Calculated properties

PBEsol gives YCdSi in P-62m a V/N of 20.7 A^3/atom.
r²SCAN predicts that AlB<sub>4</sub>N<sub>5</sub> in Imm2 (at 6 gigapascals) has a V/N of 6.6 A^3/atom.
r²SCAN gives LiC2O2 in C2/m (+2% biaxial strain in the (010) plane) a V/N of 11.3 A^3/atom.
PBEsol gives InGa3BAs5 in R3m a V/N of 21.9 A^3/atom.
MACE-MPA-0 (machine-learned potential) predicts that La<sub>2</sub>CdCuSi<sub>2</sub> in P-6m2 has a V/N of 23.4 A^3/atom.
rVV10 gives V3MoSe2Te6 in P3m1 a V/N of 25.1 A^3/atom.
LDA predicts that Al2InSe2S2 in Cm has a V/N of 19.7 A^3/atom.
PET-OMat-S (machine-learned potential) predicts that B<sub>2</sub>NP in Pmc2<sub>1</sub> ((001) biaxial strain, ε = +1.2%) has a V/N of 8.9 A^3/atom.
PBEsol gives chalcopyrite zinc tin phosphide in I-42d (+1.5% uniaxial deformation along [110]) a V/N of 22.4 A^3/atom.
MS2 predicts that Pd<sub>2</sub>AgZn in Fm-3m (at 8 gigapascals) has a V/N of 14.1 A^3/atom.
MS2 gives CdAlSbSe in R3m ((0001) biaxial strain, ε = -2%) a V/N of 27.9 A^3/atom.
r²SCAN predicts that MgAuF<sub>4</sub> in P2<sub>1</sub>/c has a V/N of 12.4 A^3/atom.
PBEsol+U gives CdHgZn<sub>2</sub>S<sub>4</sub> in R3m a V/N of 21.6 A^3/atom.
PBEsol predicts that YZr<sub>3</sub>Al<sub>8</sub> in P3m1 has a V/N of 17.9 A^3/atom.
r²SCAN predicts that Ca<sub>4</sub>Sn<sub>3</sub>As<sub>5</sub> in Cm has a V/N of 25.1 A^3/atom.
PBEsol predicts that Fe6CoNi3 in Amm2 has a V/N of 10.8 A^3/atom.
LDA predicts that AlTe in R3m (at 4 GPa) has a V/N of 27.2 A^3/atom.
r²SCAN predicts that SrAg<sub>2</sub>GaIn in Imm2 has a V/N of 23.6 A^3/atom.
PBEsol predicts that Ti<sub>2</sub>CoPtNi<sub>2</sub>Zn<sub>2</sub> in C222 has a V/N of 12.6 A^3/atom.
r²SCAN predicts that tin dioxide (SnO<sub>2</sub>) in Fddd has a V/N of 13.7 A^3/atom. Experiment gives SnO2 (P42/mnm) a volume of 11.92 Å³/atom (diffraction).
PBEsol gives WC-type zirconium monotelluride a V/N of 23.3 A^3/atom. Experimentally, ZrTe (P-6m2) has a volume of 23.63 Å³/atom (diffraction).
PBEsol gives TiVC<sub>2</sub> in P6<sub>3</sub>/mmc a V/N of 9.3 A^3/atom.
PBEsol gives Rb2AcBiS4 in P2/m (at a pressure of 4 GPa) a V/N of 27.5 A^3/atom.
PBEsol gives white tin (tin) a V/N of 26.9 A^3/atom. Experimentally, it has a volume of 27.05 Å³/atom (diffraction).
HSE06 predicts that CdSnAsBi in I212121 has a V/N of 32.8 A^3/atom.
HSE06 gives Ga<sub>5</sub>AlN<sub>4</sub>P<sub>2</sub> in P3m1 a V/N of 13.9 A^3/atom.
OFR2 gives ScAg<sub>4</sub>Al in F-43m a V/N of 18.1 A^3/atom.
r2SCAN+SOC predicts that TaCu<sub>3</sub>Zn<sub>2</sub> in P4/mmm has a V/N of 13.2 A^3/atom.
LAK predicts that Hf<sub>6</sub>PtAl<sub>2</sub> in P-62m (at 8 gigapascals) has a V/N of 19.6 A^3/atom.
HSE06 predicts that In<sub>3</sub>AlAs<sub>2</sub>P<sub>2</sub> in P3m1 has a V/N of 25.6 A^3/atom.
MACE-MPA-0 (machine-learned potential) gives CaCu<sub>4</sub>P<sub>2</sub> in R-3m a V/N of 14.9 A^3/atom.
SCAN predicts that RuCuAl<sub>6</sub> in Fm-3m has a V/N of 14.2 A^3/atom.